According to r²SCAN, In2HfS3 (P21/m) has a bulk modulus K of 19 GPa. According to r²SCAN, La4Ir6O19 (I23) has a bulk modulus K of 137 GPa. According to vdW-DF-cx, Sb3Se2S (P-3m1) has a theoretical density of 5.84 g cm⁻³, an energy relative to the most stable decomposition products of 9 meV per atom and a DOS at the Fermi level of 0.04 per eV per atom. According to HSE, α-PbO2-type GeO2 (Pbcn) has a computed energy gap of 3.90 eV. Experimentally, GeO2 (rutile, P42/mnm) has a band gap of 4.6 eV (single crystal, spectroscopic ellipsometry). At the r²SCAN level, Cd2Ge2AsP3 (C2) shows a magnetic moment per atom of 0.00 Bohr magnetons per atom. According to r²SCAN, the (11-23) surface of La4Ti3O12 (R-3) has a surface energy of 1.19 J m⁻². At the r²SCANh level, Ag2ZnGeTe4 (I-4) shows a computed energy gap of 0.95 eV. According to r²SCAN, Ca3Cu4Si4 (Immm) has a formation energy from the elements of -0.43 eV/atom. According to r²SCAN+rVV10, harmonic, SrPd2Zn3 (P6/mmm) has a r2SCAN-calculated lowest optical vibrational frequency at Γ (minus sign for imaginary modes) of 86 1/cm, a highest Γ-point phonon frequency without LO-TO splitting (r2SCAN) of 218 1/cm, a lowest phonon frequency at cell-doubling wave vectors from r2SCAN (negative values denote imaginary modes) of 64 1/cm, a r2SCAN imaginary soft-mode frequency (most negative value, 0 if none) of 0 1/cm, a highest phonon frequency calculated with r2SCAN of 228 1/cm and a r²SCAN mean phonon frequency of 127 1/cm. According to r²SCAN+D4, IrBi3 (Pnma) has a computed energy gap of 0.00 eV. At the r²SCAN level, the (100) facet of Fe8In2Si (C2/m) shows a surface energy of 1.52 J m⁻². According to r²SCAN, LiNdO2 (P21/c) (temperature: 300, carriers: electrons, doping: 19) has a longitudinal modulus used as AMSET input of 202 GPa. According to HSE06 with independent particles, beta-gallium oxide (wavelength: 589) has an α_HSE06(589 nm) of 0 per μm, an electronic contribution to the relative permittivity from HSE06 bands at the independent-particle level of 3.35 and a V_d (HSE06 bands) of 44.6. When it is measured, the electronic permittivity is 3.7 (square of refractive index). According to r²SCAN, Ag2BeSiTe4 (I-4) has a mean atomic volume of 28.1 A^3/atom. At the G0W0@r²SCAN level, MgCdO2 (R-3m) (start: r²SCAN) shows a G0W0-corrected r2SCAN minimum direct band gap of 3.95 eV and an offset of the smallest direct gap above the band gap in G0W0 starting from r2SCAN of 0.54 eV. According to Boltzmann equation in r²SCAN+rVV10, silicon monoselenide (P21/c) (temperature: 300) has an orientation-averaged phonon thermal conductivity at 300 K from r²SCAN Boltzmann transport calculations of 8.64 W/mK, a lowest directional κ_L at 300 K (r2SCAN) of 1.03 W/mK, a κ_ph anisotropy ratio (max/min, 300 K, r2SCAN-BTE) of 14.45, a mean relative spectral width of the phonon modes at 300 K from Boltzmann transport theory at the r²SCAN level of 1.06 % and an off-diagonal share of the lattice thermal conductivity at 300 K from r2SCAN Boltzmann transport of 1.17 %. According to r²SCAN+rVV10, HfBi2 (Pnnm) has a magnetic moment per atom of 0.00 Bohr magnetons per atom. According to r²SCAN+U, YWO4 (Cmmm) has a bulk modulus K of 195 GPa. At the derived from AMSET without the carriers' screening of phonons (r²SCAN's bands fitted to HSE06's, with spin-orbit coupling), and from the phonons' Boltzmann equation (r²SCAN) level, MgZn2Se3 (Cc) shows a peak n-type ZT at 900 K with the lattice thermal conductivity scaled from 300 K of 0.121. At the r²SCAN level, Mg2MnGa3 (R-3m) shows a theoretical density of 5.12 g cm⁻³, an energy relative to the most stable decomposition products of 10 meV per atom, an energy of cohesion of 2.72 eV/atom and a DOS at the Fermi level of 0.28 per eV per atom. According to r²SCAN, AcAl3 (P63/mmc) has a rigidity modulus of 38 GPa and a modulus of elasticity in tension of 95 GPa. At the r²SCAN+DMFT at 600 K with a fixed double counting, paramagnetic, from the conductivity under 0.5 eV level, Tb2Fe3Al (R-3m) shows an effective plasma frequency ω_p from the DMFT optical spectral weight below 0.5 eV of 4.26 eV. According to strained cells' stresses (r²SCAN), sulvanite-type Cu3TaS4 (P-43m) has a longitudinal modulus used as AMSET input of 78 GPa. At the r²SCAN level, scheelite-type lutetium orthovanadate shows a lattice thermal conductivity κ_a at 300 K from r2SCAN BTE calculations of 6.73 W/mK, a lattice thermal conductivity along the b axis at 300 K (BTE, r2SCAN) of 6.73 W/mK, a κ_ph ∥ c (300 K, BTE, r2SCAN) of 5.42 W/mK, a Λ_50 at 300 K (phonon BTE, r2SCAN) of 34.2 nm, an isotopically pure average lattice thermal conductivity at 300 K (r2SCAN, BTE) of 6.30 W/mK and a four-phonon (4ph) share of scattering among the phonons responsible for heat transport at 300 K from the Peierls–Boltzmann equation in r2SCAN of 2.9 %. Measurements on LuVO4 (I41/amd) find a thermal conductivity of 8 W/(m K) (single crystal, along c, undoped, approximate literature average). Measurements on LuVO4 (zircon type, I41/amd) find a thermal conductivity of 9.77 W/(m K) (along c). According to Meep, on r²SCAN with the gap of HSE06, antifluorite lithium selenide has a wire-grid extinction ratio (ER) at λ = 193 nm of 36.5 dB and a wire-grid transmittance T at λ = 193 nm of 17 %. At the r²SCAN+rVV10 level, Hf6ON (R-3) shows a bulk modulus K of 163 GPa. At the r²SCAN+rVV10 level, the (40-1) facet of Zn2Sn2SbAs3 (C2) shows a surface energy of 0.77 J m⁻². According to r²SCAN with independent particles and r²SCANh's gap, at long wavelengths, Sr3Ga2As4 (C2/c) (gap: own, wavelength: 1550, thickness: 500) has a long-wavelength refractive index (IPA) of 2.97 and a static birefringence Δn (IPA) of 0.182. According to r²SCAN+rVV10, the (213) facet of NbAu3 (I4/mmm) has a surface energy of 1.81 J m⁻². According to HSE, BaAg4Se3 (Cmcm) has a computed energy gap of 0.81 eV. According to r²SCAN+rVV10, the (01-12) facet of Nb8Fe (R-3) has a surface energy of 2.77 J m⁻². According to r²SCAN, AgAlO2 (P63/mmc) (temperature: 300, carriers: electrons, doping: 19) has an n-type power factor anisotropy at 300 K (AMSET, best-axis peak over worst-axis value at the same doping) of 3.7, a peak n-type ZT at 300 K with an assumed lattice thermal conductivity of 0.13, an electron DP constant of 7.1 eV, an electronic contribution to the dielectric constant as entered in AMSET of 5.3 and a static dielectric constant used in AMSET of 10.0.